Task: estimate the LAK result for B2 FeCo (Pm-3m, cubic).
Answer: mean density of states in a window of roughly ±0.2 eV centred on E_F 0.304 states/eV per atom, mean magnitude of the group velocity on the Fermi surface 7.393 10⁵ m/s, spin polarization P close to the Fermi level -16.57 % and maximum site-projected spin moment 3.045 μB
Experiment gives it an ordered moment of 3 μB (CuZn type, for Fe, ordered state).

Q: What does BLYP give for bcc W?
A: The volume is 17 Å³ per atom.
Experiment gives it a volume of 15.85 Å³/atom (298 K, diffraction).